## NiGdP [P63/mmc, no. 194]
PBE+U results
maximum local spin moment: 6.950 μ_B

## Ti2NiMgO6 [R3, no. 146], -1% (0001) biaxial strain
DFT-PBEsol results
maximum local spin moment: 1.486 μ_B
strain energy per atom: 2.519 meV per atom
⟨σ∥⟩ (tension positive): -3.946 GPa

## 4H-MnBaO3 [P63/mmc, no. 194], -3% (11-20) biaxial strain
DFT-PBEsol results
remark: not the ground state
maximum local spin moment: 2.327 μ_B
⟨σ∥⟩ (tension positive): -9.681 GPa
experiment: MnBaO3 (P63cm): ordered moment 1.31 μB (for Mn, at 1.7 K, by neutron diffraction, on a powder)

## SnFeCu2S4 [Fmm2, no. 42]
LAK results
maximum local spin moment: 3.400 μ_B